First-principles data

| compound | space group | system | method | remark | result | expt. |
|---|---|---|---|---|---|---|
| rhombohedral thallium arsenic selenide | R3m, #160 | - | HSE06@PBE | - | calculated VBM–CBM gap 1.23 eV | band gap 1.3 eV |
| Sn4S7Se | R3m | -0.75% uniaxial strain along [1-100] | DFT-PBE | - | unit-cell edge length a 7.495 Å; c-axis length 18.25 Å; mass per unit volume 4.346 g/cm3; average nearest-neighbor distance ⟨dNN⟩ 2.608 Å; shortest Sn nearest-neighbour distance 2.595 Å; maximum first-shell Sn–neighbour separation r_max 2.720 Å | - |
| orthorhombic BaSrHf₂O₆ (barium strontium hafnium oxide) | Imm2, #44 | - | DFT-r2SCAN | doubtful: it includes the strain energy of another functional's geometry | E_form -3.74 eV/atom | - |
| orthorhombic scandium niobate | Pmn2₁, #31 | -3% strain along [001], no Poisson relaxation | DFT-PBEsol | - | average nearest-neighbor distance ⟨dNN⟩ 1.953 Å; shortest O nearest-neighbour distance 1.838 Å; maximum first-shell O–neighbour separation r_max 2.124 Å | - |
| Cu2AlGaO4 | P-3m1 | - | DFT (LDA) | without LO-TO splitting | highest-frequency Γ mode without LO–TO splitting 799 cm^-1 | - |
| orthorhombic scandium tantalate | Cmc2₁, #36 | +2.4% strain applied along the [100] axis | DFT (LDA) | - | calculated direct band gap 3.573 eV | - |
| monoclinic KSbO₂ | C2/c, #15 | - | DFT-PBE | - | hole effective mass mh* harmonically averaged over directions 1.893 m₀ | - |
| cubic cesium antimonide | - | - | PBE0 | - | calculated VBM–CBM gap 2.12 eV | band gap 1.6 eV (DO3) |
| orthorhombic CoNi₃Si₈ (cobalt nickel silicide) | Cmmm, #65 | - | DFT-PBE | - | density of states within about 0.4 eV of the Fermi energy 0.192 states/eV per atom | - |
| trigonal In₂CS | P3m1, #156 | +2% isotropic strain within the (0001) plane | PBE+D3(BJ) | - | V/N 21.7 Å³ per atom | - |
| orthorhombic HfCoRuSi₂ (hafnium cobalt ruthenium silicide) | Cmme, #67 | - | PET-OMat-S (machine-learned potential) | - | incompressibility 186 GPa | - |
| tetragonal intermetallic ZrMnAuIn | P4mm, #99 | +1% isotropic strain within the (110) plane | SevenNet-l3i5 (machine-learned potential) | doubtful: it relaxed to a cell whose proportions differ from the given one's by over 8% | V/N 18.7 Å³ per atom | - |
| GaSbSe₃ | - | nanosheet | DFT-HSE06 | doubtful: this k-mesh is coarse for a metal | WF 5.48 eV | - |
| rock-salt indium nitride | Fm3̄m, #225 | - | DFT-PBEsol | - | density of states within about 0.2 eV of the Fermi energy 0.022 states/eV per atom | - |
| monoclinic Al₃GaO₆ (aluminum gallium oxide) | Cm, #8 | biaxially strained by -4.5% in the (010) plane, cell otherwise fixed | DFT-PBEsol | - | electron band mass 0.37 m₀ | - |
| MnFe2Ni9 | P-3m1 | +1.5% biaxial strain in the (0001) plane | MEAM (force field) | - | V/N 11.5 Å³ per atom | - |
| orthorhombic In₂Al₂P₃Sb | Cmm2, #35 | chemically ordered, P2 | rev-vdW-DF2 | - | V/N 25.6 Å³ per atom | - |
| hexagonal NbReS₂Se₂ | P6̄m2, #187 | -2% strain applied along the [11̄00] axis | r2SCAN+D3(BJ) | - | average lateral strain 0.714 % | - |
| 15R-ZnS | R3m | - | DFT-PBEsol | - | calculated direct band gap 2.116 eV | ZnS (β, F-43m): band gap 3.6 eV (0 K) |
| trigonal intermetallic Li₅In₄ | P3̄m1, #164 | - | PET-OMAD-S (machine-learned potential) | - | V/N 18.8 Å³ per atom | - |
| monoclinic In₇AlP₇As | Pm, #6 | - | DFT-PBEsol | - | calculated VBM–CBM gap 0.57 eV | - |
| rhombohedral Al₂SeS | R3m, #160 | - | DFT (LDA) | - | lowest optical phonon frequency at Γ (imaginary shown as negative) 73.48 cm^-1 | - |
| orthorhombic Sr₂ScNbO₆ (strontium scandium niobium oxide) | Pmm2, #25 | - | MACE-MPA-0 (machine-learned potential) | without LO-TO splitting | highest-frequency Γ mode without LO–TO splitting 761 cm^-1 | - |
| cubic strontium disilicide | P4₁32, #213 | +0.75% isotropic strain within the (001) plane | DFT-PBEsol | - | V/N 23.0 Å³ per atom | unstrained SrSi2 (P4332): volume 23.26 Å³/atom (diffraction) |
| trigonal TaMoSSe₃ | P3m1, #156 | - | PBE+D3(BJ) | - | mass per unit volume 7.593 g/cm3; average nearest-neighbor distance ⟨dNN⟩ 2.517 Å; unit-cell edge length a 3.322 Å; c-axis length 12.49 Å; average Mo-site bond length (6 nearest neighbors) 2.534 Å | - |
| orthorhombic manganese sulfate | Cmcm, #63 | ferromagnetic (001) sheets with alternating magnetization | DFT-PBEsol | - | total magnetic moment per atom 0.00 μB per atom | - |
| hexagonal Ni₆Ge₂P | P6̄2m, #189 | external pressure of 6 GPa | DFT-PBE | - | density of states within about 0.2 eV of the Fermi energy 0.216 states/eV per atom | - |
| trigonal HfZr₃Se₈ (hafnium zirconium selenide) | P3̄m1, #164 | +1.5% isotropic strain within the (0001) plane | r2SCAN+rVV10 | - | energy difference ΔE with respect to the unstrained lattice 4.897 meV/atom; mean in-plane stress (negative in compression) 1.999 GPa | - |
| monoclinic InGaO₃ (indium gallium oxide) | Cm, #8 | -2.4% isotropic strain within the (010) plane | DFT-PBEsol | - | maximum first-shell In–neighbour separation r_max 2.191 Å; out-of-plane strain ε⊥ for the (010) orientation 1.687 % | - |
| Sr3MgNi14 | R3m | - | DFT-PBE | - | E_form -0.04 eV/atom | - |
| rhombohedral YLuO₃ (yttrium lutetium oxide) | R32, #155 | - | DFT-PBEsol | - | mass per unit volume 7.461 g/cm3; average nearest-neighbor distance ⟨dNN⟩ 2.200 Å; unit-cell edge length a 5.689 Å; c-axis length 14.86 Å; average Lu-site bond length (6 nearest neighbors) 2.240 Å | - |
| cubic titanium hydride | - | external pressure of 4.5 GPa | DFT-PBE | - | unit-cell edge length a 4.378 Å; mass per unit volume 3.948 g/cm3; average nearest-neighbor distance ⟨dNN⟩ 1.896 Å; shortest Ti nearest-neighbour distance 1.896 Å; maximum first-shell Ti–neighbour separation r_max 1.896 Å; change in cell volume -2.973 % | TiH2 (Fm-3m) at ambient pressure: a = 4.454 Å (high-temperature form, above 37 C); TiH2 (fcc, Fm-3m) at ambient pressure: density 3.752 g/cm³ |